We ran evGW0@PBEsol on hexagonal Br1 F2 Na1 (P63/mmc) (at a pressure of 8 GPa) and found that its calculated energy band gap is 4.77 eV.
We ran rVV10 on trigonal Al1 Sn1 Te3 (P-31m) ((0001) in-plane biaxial strain of +2%, no out-of-plane cell relaxation) (remark: without LO-TO splitting) and found that its ω_max(Γ) is 235 cm⁻¹.
We ran TM on tetragonal Ca1 S2 Y1 (P4/mmm) and found that its mean density of states in a window of roughly ±0.2 eV centred on EF is 0.272 states/eV per atom and its average vF is 8.230 10⁵ m/s.
We ran LDA on tetragonal C1 N3 Nb3 Ta1 (P4mm) and found that its mean density of states in a window of roughly ±0.2 eV centred on EF is 0.408 states/eV per atom.
When monoclinic Cd4 S3 Se1 (Cm) is calculated with r2SCAN+D3(BJ), the average ε∞ is 5.647 and the zero-frequency electronic refractive index (directional average) is 2.376. As measured, CdSe0.25S0.75 (alloy, P63mc) has a refractive index of 2.32 (film, transmission).
We ran HSE06 on trigonal Be2 Ca1 P2 (P-3m1) (using the SrBe2P2 cell parameters) and found that its calculated Eg (direct) is 1.968 eV.
We ran MVS on orthorhombic Cu1 V5 (Cmmm) and found that its mean density of states in a window of roughly ±0.2 eV centred on EF is 1.020 states/eV per atom.
We ran N12 on tetragonal Bi1 Ge1 V1 (I4mm) and found that its elastic modulus C13 is 50.31 GPa, its elastic modulus C33 is 108.4 GPa, its elastic modulus C44 is 43.36 GPa, its isotropic Poisson ratio (VRH) is 0.265, its polycrystalline longitudinal sound velocity is 3.986 km/s and its shear sound speed (polycrystalline) is 2.252 km/s.
When monoclinic Br4 K2 Na1 Rb1 (P2/m) (-1.5% isotropic strain within the (001) plane) is calculated with LDA, the calculated Eg (direct) is 3.782 eV.
When Al2VAsO8 (F-43m) is calculated with DD-RSH-CAM, the calculated energy band gap is 6.73 eV.
When zircon (ZrSiO4) (+2% isotropic strain within the (110) plane) is calculated with rigid-ion Morse (force field), the atomic volume is 11.1 A^3/atom. When unstrained ZrSiO4 (I41/amd) is measured, the volume is 10.95 Å³/atom (diffraction).
We ran GGA-PBEsol on tetragonal Ru1 Ti2 Zr1 (P4mm) and found that its ⟨ρλ⟩ (orientational average) is 8.530 10⁻¹⁶ Ω m², its resistivity–mean free path product in the basal plane is 7.282 10⁻¹⁶ Ω m², its ρ0λ along c is 12.98 10⁻¹⁶ Ω m², its isotropic Poisson ratio (VRH) is 0.318, its polycrystalline longitudinal sound velocity is 5.594 km/s and its shear sound speed (polycrystalline) is 2.891 km/s.